Computed values

crystal; symmetry; case; functional; remark; result; experiment
IrSn4; Ccce; -1.5% biaxial strain in the (001) plane; DFT (PBEsol); doubtful; "density of electronic states g(E) within roughly 0.2 eV on either side of the Fermi level 0.447 states/eV per atom; energy difference ΔE with respect to the unstrained lattice 5.168 meV atom⁻¹"; -
AlScAs2; P3m1; P = 4 GPa; DFT (PBE); -; "cell parameter a 4.083 Å; unit-cell edge length c 6.834 Å; crystallographic density Dx 3.732 g cm⁻³; average nearest-neighbor distance ⟨dNN⟩ 2.477 Å; mean As-site bond distance (CN = 4) 2.523 Å"; -
Ti2PbSrO6; P4/mmm; under biaxial strain of +1.5% in the (001) plane; revTPSS; -; "energy difference ΔE with respect to the unstrained lattice 5.404 meV atom⁻¹; average of the two in-plane principal stresses (tension taken as positive) 5.109 GPa"; -
FeRuBi2O6; R3; -; r2SCAN meta-GGA; doubtful: it includes the strain energy of another functional's geometry; formation energy per atom -1.3 eV/atom; -
CdHgSTe; P3m1; -; Stillinger-Weber (force field); -; mean atomic volume 29 Å^3/atom; -
anatase hafnium oxide; -; -; DFT (PBEsol); doubtful; energy relative to the Pca21 phase 17.76 meV atom⁻¹; -
SrFe2ZrO6; P4/mmm; -; DFT (PBEsol); -; "density of electronic states g(E) within roughly 0.2 eV on either side of the Fermi level 0.529 states/eV per atom; spin polarization around the Fermi energy -63.99 %; maximum site-projected spin moment 2.399 Bohr magnetons"; -
BiMnNa; P4/nmm; under biaxial strain of +1.5% in the (110) plane; r2SCAN meta-GGA; -; "hole eff. mass (directional harmonic avg.) 0.242 mₑ; maximum site-projected spin moment 4.204 Bohr magnetons; energy difference ΔE with respect to the unstrained lattice 2.302 meV atom⁻¹; average of the two in-plane principal stresses (tension taken as positive) 0.724 GPa"; unstrained BiMnNa (PbFCl type, P4/nmm): ordered moment = 4.58 μB (for Mn, extrapolated to 0 K)
MgHgPtGd; F-43m; -; DFT (PBEsol); -; "density of electronic states g(E) within roughly 0.2 eV on either side of the Fermi level 0.612 states/eV per atom; average band velocity magnitude at EF 6.622 10⁵ m/s; spin polarization around the Fermi energy -5.28 %; maximum site-projected spin moment 6.983 Bohr magnetons"; -
AlGa6Ag3Gd; R-3c; -; PBE+U; -; maximum site-projected spin moment 6.940 Bohr magnetons; -
Ba2ZnMoO6; Fm-3m; at 4 GPa; DFT (PBE); -; "mean electronic dielectric constant ε∞ 5.320; mean long-wavelength refractive index 2.307; birefringence Δn (ne − no) 0.000"; -
ordered Ga0.25Al0.75N; P3m1; -1.6% [0001] uniaxial strain; HSE06@PBE; -; calculated energy gap 4.8 eV; Ga0.25Al0.75N (alloy, wurtzite, P63mc): band gap = 5.25 eV (film, 300 K, deep-UV photoluminescence)
β-tin Si; I41/amd; -; DFT-LDA; -; "density of electronic states g(E) within roughly 0.2 eV on either side of the Fermi level 0.352 states/eV per atom; average band velocity magnitude at EF 12.68 10⁵ m/s; energy relative to the Cmcm phase 114.7 meV atom⁻¹"; -
layered MnLi2O3; C2/m; +0.75% [100] uniaxial strain; RPBE; not the ground state; calculated energy gap 1.6 eV; unstrained MnLi2O3 (C2/m): band gap = 2.17 eV (powder, diffuse reflectance)
GaIn2Sb3; P3m1; under biaxial strain of +4.5% in the (10-10) plane; DFT (PBEsol); doubtful; energy difference ΔE with respect to the unstrained lattice 31.98 meV atom⁻¹; -
Cd2Zn2TeSe3; Fmm2; -; DFT (PBEsol); -; calculated minimum vertical band gap 0.478 eV; -
MoWS2Se2; -; ultrathin sheet, uniaxial strain of +3.2% parallel to the shortest primitive vector; DFT (PBE); -; "cell parameter a 3.352 Å; length of lattice vector b 5.585 Å; average nearest-neighbor distance ⟨dNN⟩ 2.456 Å; thickness t measured between outermost atomic centres 3.354 Å; min. S–1NN distance 2.408 Å; maximum first-shell bond length around sulfur 2.440 Å"; -
Si2GeO6; C222; -; DFT-LDA; -; conduction-band effective mass 0.55 mₑ; -
sphalerite zinc telluride; -; under biaxial strain of +0.8% in the (001) plane; PBE+D3(BJ); without LO-TO splitting; highest-frequency Γ mode without LO–TO splitting 196 cm-1; unstrained ZnTe (zinc blende, F-43m): highest zone-centre phonon = 177 cm⁻¹ (single crystal, 300 K, off-resonance Raman)
tetragonal tungsten trioxide; P4/nmm; -; LAK; -; "VRH shear modulus G 91.19 GPa; polycrystalline Young's modulus (Hill) 228.9 GPa; energy relative to the Pm-3m phase -44.61 meV atom⁻¹"; -
SnTiCa2O6; Amm2; -; MACE-MPA-0 (machine-learned potential); -; mean atomic volume 14 Å^3/atom; -
AlMn2ScAs; I4mm; -; SevenNet-0 (machine-learned potential); -; formation energy per atom -0.4 eV/atom; -
In4TeSeS2; -; ultrathin sheet, uniaxial strain εyy = -2%, y in-plane and ⊥ shortest lattice vector; HSE06@PBE; doubtful; ionisation energy 6.4 eV; -
ordered Ga0.5Al0.5As; P3m1; under biaxial strain of -0.8% in the (0001) plane; DFT (PBEsol); -; mean atomic volume 23 Å^3/atom; -
Mo3WS7Te; P3m1; under biaxial strain of -2% in the (0001) plane; PBE+D3(BJ); -; lattice strain perpendicular to the (0001) planes 0.720 %; -
TaHfCSi; P4/mmm; -; PW91; -; "density of electronic states g(E) within roughly 0.2 eV on either side of the Fermi level 0.394 states/eV per atom; average band velocity magnitude at EF 5.777 10⁵ m/s"; -
monoclinic indium monoselenide; -; -; PBE+D3; doubtful: it relaxed to a cell whose proportions differ from the given one's by over 8%; mean atomic volume 28 Å^3/atom; -
ScGa3O6; R-3; R-3 configuration, 29% heteroatomic pairs; r2SCAN meta-GGA; -; mean atomic volume 10 Å^3/atom; -
Ti2NiFeO6; R3; (0001) biaxial strain, ε∥ = +2%, ε⊥ = 0; SevenNet-0 (machine-learned potential); -; "energy difference ΔE with respect to the unstrained lattice 8.990 meV atom⁻¹; average of the two in-plane principal stresses (tension taken as positive) 6.698 GPa"; -
orthorhombic platinum silicide; Pnma; under biaxial strain of -3.6% in the (001) plane; SevenNet-l3i5 (machine-learned potential); -; mean atomic volume 15 Å^3/atom; unstrained PtSi (Pnma): volume = 14.95 Å³/atom (diffraction)
B1 lithium chloride; -; (110) biaxial strain, ε∥ = +2%, ε⊥ = 0; DFT (PBEsol); -; "lowest zone-centre optic mode frequency (negative when imaginary) 166.1 cm-1; mean electronic dielectric constant ε∞ 3.027; mean long-wavelength refractive index 1.740"; "unstrained LiCl (Fm-3m): electronic permittivity = 2.78; unstrained LiCl (NaCl type, Fm-3m): refractive index = 1.662 (at 589 nm, 291 K)"
AlCuNiIr; P4mm; -; DFT (PBEsol); -; formation energy per atom -0.2 eV/atom; -